crystal; space group; system; method; remark; result; experiment
VSb2; I4/mcm; on the lattice of FeSb2; LDA (VWN); -; electronic density of states near the Fermi level (within about 0.2 eV) 0.935 states/eV per atom; -
LaGaZn; C2/m; -; vdW-DF-cx; -; electronic density of states near the Fermi level (within about 0.2 eV) 0.525 states/eV per atom; -
tetragonal Ba2Ag2CoO2Se2; I4/mmm; -; r2SCAN+SOC; -; "electronic density of states near the Fermi level (within about 0.2 eV) 0.231 states/eV per atom; maximum site-projected spin moment 2.458 Bohr magnetons; maximum on-site orbital magnetic moment (absolute value) 0.092 Bohr magnetons"; ordered moment 3.97 μB (for Co, 5 K, powder neutron diffraction)
orthorhombic Hf3SiC; Cmcm; -; DFT-LDA; -; electronic density of states near the Fermi level (within about 0.2 eV) 0.542 states/eV per atom; -
orthorhombic AgAl5; Pmmm; -; WC; -; electronic density of states near the Fermi level (within about 0.2 eV) 0.371 states/eV per atom; -
tetragonal Ti2NbTe2; I4/mmm; -; vdW-DF2; -; electronic density of states near the Fermi level (within about 0.2 eV) 0.708 states/eV per atom; -
PtIr3; Cmmm; -; HISS; -; "electronic density of states near the Fermi level (within about 0.2 eV) 0.765 states/eV per atom; avg. Fermi velocity v_F 6.283 10⁵ m/s"; -
tetragonal Y2HfIn3; P4/mmm; -; r²SCAN; -; "electronic density of states near the Fermi level (within about 0.2 eV) 0.807 states/eV per atom; direction-averaged ω_p 4.089 eV; bare in-plane plasma frequency ω_p,ab 4.469 eV; Drude plasma frequency for light polarized along c 3.197 eV; bulk resistivity × MFP, directional mean 14.51 10⁻¹⁶ Ω m²; in-plane ρ_0 × λ (⊥ c) 12.09 10⁻¹⁶ Ω m²"; -
hcp Pt; P63/mmc; -; WC+SOC; doubtful; electronic density of states near the Fermi level (within about 0.2 eV) 1.534 states/eV per atom; -
NiGaSn; F-43m; -; r²SCAN; -; "electronic density of states near the Fermi level (within about 0.2 eV) 0.320 states/eV per atom; avg. Fermi velocity v_F 10.21 10⁵ m/s; Hill shear modulus 44.57 GPa; Young's modulus (Voigt–Reuss–Hill average) 117.4 GPa; C11 164.9 GPa; C12 77.72 GPa"; -
orthorhombic Mn3Ga2Al; Cmmm; shear strain of +4.5% between the [010] and [001] directions; GGA-PBEsol; -; "electronic density of states near the Fermi level (within about 0.2 eV) 0.498 states/eV per atom; spin polarization near E_F -33.10 %; maximum site-projected spin moment 2.420 Bohr magnetons; strain energy 9.398 meV per atom; shear component of the stress tensor 5.232 GPa"; -
Sn3Se4Te2; P-3m1; -; r2SCAN+rVV10; -; electronic density of states near the Fermi level (within about 0.2 eV) 0.161 states/eV per atom; -
cubic ZrNi4Zn; F-43m; -; r2SCAN+rVV10; -; electronic density of states near the Fermi level (within about 0.2 eV) 0.591 states/eV per atom; -
cubic ZnY3N; Pm-3m; -; HSEsol; -; "electronic density of states near the Fermi level (within about 0.2 eV) 0.595 states/eV per atom; Hill shear modulus 69.68 GPa; Young's modulus (Voigt–Reuss–Hill average) 166.2 GPa; C11 188.6 GPa; C12 40.75 GPa; C44 67.01 GPa"; -
NiLi7; Fm-3m; -; DFT-LDA; -; electronic density of states near the Fermi level (within about 0.2 eV) 0.426 states/eV per atom; -
orthorhombic SrLaGa2; Amm2; -; GGA-PBEsol; -; "electronic density of states near the Fermi level (within about 0.2 eV) 1.008 states/eV per atom; avg. Fermi velocity v_F 2.316 10⁵ m/s; Hill shear modulus 21.81 GPa; Young's modulus (Voigt–Reuss–Hill average) 55.46 GPa; direction-averaged ω_p 2.474 eV; bulk resistivity × MFP, directional mean 22.07 10⁻¹⁶ Ω m²"; -
tetragonal Nb3Pt4; I4/mmm; -; r²SCAN; -; electronic density of states near the Fermi level (within about 0.2 eV) 0.576 states/eV per atom; -
orthorhombic Mg2CdNi3Zn2; Immm; -; GGA-PBEsol; -; electronic density of states near the Fermi level (within about 0.2 eV) 0.355 states/eV per atom; -
Sc3Sb2S; P-3m1; -; DFT-LDA; -; electronic density of states near the Fermi level (within about 0.2 eV) 0.348 states/eV per atom; -
tetragonal TaNb2Rh3; P4/mmm; -; vdW-DF-cx; -; electronic density of states near the Fermi level (within about 0.2 eV) 0.796 states/eV per atom; -
monoclinic MgSn2HgS4; P2/m; -; DFT-LDA; -; electronic density of states near the Fermi level (within about 0.2 eV) 0.204 states/eV per atom; -
trigonal Ti3S2Se4; P3m1; -; rVV10; -; "electronic density of states near the Fermi level (within about 0.2 eV) 0.298 states/eV per atom; Hill shear modulus 23.76 GPa; Young's modulus (Voigt–Reuss–Hill average) 59.17 GPa; C11 115.4 GPa; C12 28.17 GPa; C13 14.72 GPa"; -
rhombohedral YCo2Zn; R3m; -; vdW-DF2; -; "electronic density of states near the Fermi level (within about 0.2 eV) 0.963 states/eV per atom; avg. Fermi velocity v_F 2.395 10⁵ m/s; spin polarization near E_F -39.50 %; maximum site-projected spin moment 1.203 Bohr magnetons"; -
tetragonal HfCr2N; P4/nmm; -; r²SCAN; -; electronic density of states near the Fermi level (within about 0.2 eV) 0.482 states/eV per atom; -
tetragonal CoAl4; I4/mmm; shear strain of +3.38% between the [110] and [001] directions; rSCAN; -; electronic density of states near the Fermi level (within about 0.2 eV) 0.394 states/eV per atom; -
monoclinic VSnS2Se2; Pm; external pressure of 6 GPa; HSE06+D3(BJ); -; "electronic density of states near the Fermi level (within about 0.2 eV) 0.221 states/eV per atom; spin polarization near E_F 41.69 %; maximum site-projected spin moment 1.601 Bohr magnetons"; -
tetragonal Ga2At3; I41/amd; -; HSE; doubtful: the k-mesh, or the interpolation on it, may be too coarse; electronic density of states near the Fermi level (within about 0.2 eV) 0.105 states/eV per atom; -
HfMo2CN2; I4mm; -; HSE12s+SOC; -; electronic density of states near the Fermi level (within about 0.2 eV) 0.264 states/eV per atom; -
LaPtSi3; I4mm; on the lattice of LaPtGe3; HSE; -; electronic density of states near the Fermi level (within about 0.2 eV) 0.220 states/eV per atom; -
triclinic WHfNbO6; P1; -; DFT-LDA; -; electronic density of states near the Fermi level (within about 0.2 eV) 0.463 states/eV per atom; -
Ti2Ga; P-62m; -; HSE; -; electronic density of states near the Fermi level (within about 0.2 eV) 0.424 states/eV per atom; -
rhombohedral Y2CrN; R-3m; ε_biax = -1.5% in the (0001) plane; HSE12s; -; "electronic density of states near the Fermi level (within about 0.2 eV) 0.373 states/eV per atom; spin polarization near E_F 17.31 %; maximum site-projected spin moment 4.475 Bohr magnetons; strain energy 5.907 meV per atom; mean in-plane normal stress in the tension-positive convention -2.967 GPa"; -